Simulation summary

- trilayer nickelate La4Ni3O8, vanadium-on-nickel substitution (site 1 of 2), 1 out of 6: HSE03 N(E) within ~0.4 eV of EF 0.059 states/eV per atom, spin polarization ratio near the Fermi energy 84.36 %, total spin moment ms of the cell 7 μB, highest spin moment of any atom 1.873 μB
- Y4AgZn in P4/mmm: rev-vdW-DF2 N(E) within ~0.2 eV of EF 1.423 states/eV per atom
- CaIr2Si in No. 141, Pb_Si defect, 1 out of 8: DFT (PBEsol) N(E) within ~0.4 eV of EF 0.471 states/eV per atom
- CaPbMo2O8 in No. 82: DFT (PBEsol) average ε∞ 4.824, orientationally averaged refractive index in the long-wavelength limit 2.196, double refraction (ne − no) -0.056
- Nb6CN2, (10-10) surface slab, ca. 9 Å thick, in the ordered crystal's own setting, outermost Nb sites occupied by Ti: optPBE-vdW vacuum work function 3.32 eV
- CoRuP2(001) slab in No. 11, 17.3 Å thick film: optPBE-vdW vacuum work function 5.34 eV
- CuZn2Al in I4/mmm, (100) surface, 5.6 Å film: DFT (PBEsol) vacuum work function 4.52 eV
- Zr2NiZn3, (10-10) surface slab, ca. 9 Å thick, in the ordered crystal's own setting, outermost Zn sites occupied by Hg: BEEF-vdW N(E) within ~0.2 eV of EF 0.894 states/eV per atom, spin polarization ratio near the Fermi energy 2.64 %, highest spin moment of any atom 0.410 μB
- Cd5HgSeTe5 in No. 156, Vac_Cd^0 defect (site 4 of 5), 36 atoms per supercell, pure elements as reference: MACE-MPA-0 (machine-learned potential) defect formation enthalpy ΔHf 1.66 eV
- Ti6VMoC6N2 in No. 6: DFT-LDA N(E) within ~0.4 eV of EF 0.359 states/eV per atom
- Mg2Y2Cu in Ibam, (100) surface, 9.5 Å film: DFT (PBEsol) specific surface energy 1.18 J/m2
- Au2SnBi in P-6m2, (11-20) surface, 8.9 Å film: r2SCAN+SOC N(E) within ~0.2 eV of EF 0.467 states/eV per atom
- RbMg4P2As in No. 123, Vac_Mg^0 defect, 32-atom host supercell: DFT (r2SCAN) total spin moment ms of the cell 1.99 μB, highest spin moment of any atom 0.406 μB
- Nb2Ni in I4/mcm, (100) surface, 12.3 Å film: DFT (r2SCAN) specific surface energy 2.66 J/m2
- AgCuFe2O4 in No. 187: r2SCANh calculated widest band gap in the vicinity of the Fermi level 1.390 eV, calculated ε(lowest unoccupied) − ε(highest occupied) 1.390 eV, highest spin moment of any atom 4.188 μB
- Y4BiTe3 in Cmmm: PET-MAD-S 1.6 (machine-learned potential) mean atomic volume 29.8 Å³ per atom
- ordered CdSe0.625Te0.375 in No. 156, Vac_Se^0 defect (site 4 of 5), 48 atoms per supercell, pure elements as reference: DFT (PBEsol) defect formation enthalpy ΔHf 2.92 eV
- orthorhombic KNbO3, Ir_Nb defect, 1 out of 6: hybrid DFT (HSE06) calculated ε(lowest unoccupied) − ε(highest occupied) 1.381 eV, total spin moment ms of the cell 2 μB, highest spin moment of any atom 0.900 μB
- Sr5Zn2 in No. 15: SG4 (remark: doubtful: it includes the strain energy of another functional's geometry) E_f -0.04 eV/atom
- ordered Ga0.25Al0.75Sb in No. 38, As_Sb defect (next to 4 Al), 1 out of 16: DFT (r2SCAN) calculated widest band gap in the vicinity of the Fermi level 0.915 eV, calculated ε(lowest unoccupied) − ε(highest occupied) 0.915 eV
- TiWAl6 in No. 12, N_i^0 defect, 24-atom host supercell: DFT (r2SCAN) N(E) within ~0.4 eV of EF 0.303 states/eV per atom
- Ca4Ir4RuAu3 in P2/m: DFT-LDA calculated energy gap 0.00 eV
- tetragonal HgZnSe₂ in No. 115, B incorporated on the Zn sublattice, 1 in 8: DFT (PBEsol) ΔE_sub 2.65 eV
- PtTe in No. 166, Sn_Te defect, 1 out of 14: rVV10 (remark: doubtful) ΔE_sub 0.10 eV
- trirutile-type Bi₂MgO₆, iridium replacing bismuth, 1 in 8: r2SCANh calculated widest band gap in the vicinity of the Fermi level 0.694 eV, calculated ε(lowest unoccupied) − ε(highest occupied) 0.694 eV, total spin moment ms of the cell 2 μB, highest spin moment of any atom 0.977 μB; vs lab value: Bi2MgO6 (P42/mnm): optical gap = 1.8 eV (at an unstated temperature, on a degenerate n-type polycrystal)
- MgHgZnS3 in No. 156, Mg_i^0 defect, 48-atom host supercell: hybrid DFT (HSE06) calculated widest band gap in the vicinity of the Fermi level 0.725 eV, calculated ε(lowest unoccupied) − ε(highest occupied) 0.725 eV
- Y6AsN2S2(110) slab in No. 12, 10.6 Å thick film: hybrid DFT (HSE06) N(E) within ~0.2 eV of EF 0.315 states/eV per atom
- MgNiO3 in R-3, (0001) surface, 9.0 Å film: DFT (r2SCAN) electron affinity χ 6.33 eV
- Sr3Au2Sn4 in C2/m: SOGGA E_f -0.67 eV/atom
- Pd3Nb6S16Br2 in No. 1, dopant pair: middle: HISS N(E) within ~0.4 eV of EF 0.158 states/eV per atom
- Cu2ZnSiTe4 in No. 1: rMS-RPBEl (remark: doubtful: it includes the strain energy of another functional's geometry) E_f -0.15 eV/atom
- Pt6Ni5P(010) slab in No. 71, 10.4 Å thick film: PBEsol+DMFT maximum PM-phase persistent d-shell moment 0.779 μB, largest instantaneous d-shell moment m_inst 1.071 μB, mass enhancement m*/m 2.653